DFT results

η-AuSn₄ [#68], -1.6% biaxial strain parallel to (010) by AM05 -> mean atomic volume 25.0 Å³/atom [lab value: unstrained AuSn4 (Aea2): volume 24.84 Å³/atom (diffraction)]
ZrLiAg intermetallic [#129] by hybrid DFT (HSE06) -> mean atomic volume 19.1 Å³/atom
Ca2SnSe4 [Pbam] by DFT-PBEsol -> mean atomic volume 25.5 Å³/atom
barium tantalum oxide (Ba₅Ta₄O₁₅) [#164], -0.8% strain applied along the [11̄00] axis by DFT-PBEsol -> mean atomic volume 14.0 Å³/atom [lab value: unstrained Ba5Ta4O15 (P-3m1): volume 14.29 Å³/atom (298 K, diffraction)]